[vdW-DF-C09] TiTaSnTe6 in P3m1, at 4 GPa: density of electronic states g(E) within roughly 0.2 eV on either side of the Fermi level = 0.597 states/eV per atom
[PBE+SOC] KPdIn in #216, under 4.5 GPa: density of electronic states g(E) within roughly 0.2 eV on either side of the Fermi level = 0.500 states/eV per atom
[PBE] Co4Ni3Cu in #47, under 4 GPa: density of electronic states g(E) within roughly 0.2 eV on either side of the Fermi level = 1.163 states/eV per atom, spin polarization near the Fermi level = -73.13 %, maximum site-projected spin moment = 1.756 Bohr magnetons
[SCAN] TiTaW6 in #47, under biaxial strain of +1.6% in the (001) plane: density of electronic states g(E) within roughly 0.2 eV on either side of the Fermi level = 0.512 states/eV per atom
[r2SCAN+rVV10] T′-La2PdO4, under 2 GPa (remark: doubtful): density of electronic states g(E) within roughly 0.2 eV on either side of the Fermi level = 0.262 states/eV per atom
[LDA] TiNbN2 in #123: density of electronic states g(E) within roughly 0.2 eV on either side of the Fermi level = 0.423 states/eV per atom, avg. Fermi velocity vF = 8.507 10⁵ m/s
[r2SCAN+rVV10] HfAg3 in #221, same cell size and shape as HfRh3: density of electronic states g(E) within roughly 0.2 eV on either side of the Fermi level = 0.999 states/eV per atom, avg. Fermi velocity vF = 3.284 10⁵ m/s
[WC] B2 TiRu in #221: density of electronic states g(E) within roughly 0.2 eV on either side of the Fermi level = 0.263 states/eV per atom, avg. Fermi velocity vF = 6.864 10⁵ m/s
[MS2] Li2AuGa in #216, under 5 GPa: density of electronic states g(E) within roughly 0.2 eV on either side of the Fermi level = 0.274 states/eV per atom, avg. Fermi velocity vF = 10.94 10⁵ m/s
[r²SCAN] Ag in Fm-3m: density of electronic states g(E) within roughly 0.2 eV on either side of the Fermi level = 0.258 states/eV per atom, avg. Fermi velocity vF = 14.68 10⁵ m/s, modulus of rigidity (Hill average) = 29.77 GPa, VRH Young's modulus = 81.58 GPa, c11 = 125.7 GPa, c12 = 94.04 GPa; vs expt.: shear modulus = 30.3 GPa (fcc), Young's modulus = 75.8 GPa (298 K), C11 = 124 GPa (single crystal, 300 K), C12 = 92 GPa (fcc)
[r²SCAN] Li2CrSe2 in #115: density of electronic states g(E) within roughly 0.2 eV on either side of the Fermi level = 0.411 states/eV per atom, spin polarization near the Fermi level = 100 %, maximum site-projected spin moment = 3.485 Bohr magnetons
[r2SCAN+rVV10] CoNi2Si6 in Immm, -2% uniaxial strain along [010]: density of electronic states g(E) within roughly 0.2 eV on either side of the Fermi level = 0.128 states/eV per atom
[rev-vdW-DF2] 1T-PtSe2 in P-3m1: density of electronic states g(E) within roughly 0.2 eV on either side of the Fermi level = 0.284 states/eV per atom, avg. Fermi velocity vF = 4.321 10⁵ m/s
[SCAN] Zr2Fe in I4/mcm, +1.5% uniaxial strain along [100], other dimensions held: density of electronic states g(E) within roughly 0.2 eV on either side of the Fermi level = 0.877 states/eV per atom
[PBE] TaVN2 in #123 (remark: doubtful): density of electronic states g(E) within roughly 0.2 eV on either side of the Fermi level = 0.753 states/eV per atom
[LDA] VPtSi in #216, same cell size and shape as VCoSi: density of electronic states g(E) within roughly 0.2 eV on either side of the Fermi level = 1.003 states/eV per atom, avg. Fermi velocity vF = 2.473 10⁵ m/s, maximum site-projected spin moment = 0.000 Bohr magnetons, spin polarization near the Fermi level = 5.45 %
[r²SCAN] Ru5Pt3 in #187, under biaxial strain of +2.4% in the (0001) plane: density of electronic states g(E) within roughly 0.2 eV on either side of the Fermi level = 1.140 states/eV per atom, mean biaxial stress (tension positive) = 11.42 GPa
[LDA] Ti3NbC4 in #215, -1% [110] uniaxial strain: density of electronic states g(E) within roughly 0.2 eV on either side of the Fermi level = 0.408 states/eV per atom, energy difference ΔE with respect to the unstrained lattice = 0.596 meV/atom, uniaxial stress (+ tensile, − compressive) = -1.535 GPa
[PBEsol] Mo4GaAlC2 in #187: density of electronic states g(E) within roughly 0.2 eV on either side of the Fermi level = 0.551 states/eV per atom
[PBEsol] CuGaO2 in Cmc21, at 5 GPa (remark: doubtful): density of electronic states g(E) within roughly 0.2 eV on either side of the Fermi level = 0.087 states/eV per atom
[optB88-vdW] Pb2AuTaO6 in Fm-3m: density of electronic states g(E) within roughly 0.2 eV on either side of the Fermi level = 0.264 states/eV per atom
[PBEsol] Ti2SSe3, sheet, +1.5% uniaxial strain in its plane, at right angles to a shortest lattice vector (remark: doubtful): density of electronic states g(E) within roughly 0.2 eV on either side of the Fermi level = 0.224 states/eV per atom
[WC] SrGa2 in #191: density of electronic states g(E) within roughly 0.2 eV on either side of the Fermi level = 0.453 states/eV per atom, avg. Fermi velocity vF = 5.242 10⁵ m/s
[PBE] TiNbAlC in #187, under uniaxial strain of +3% in the [0001] direction, other dimensions fixed: density of electronic states g(E) within roughly 0.2 eV on either side of the Fermi level = 0.345 states/eV per atom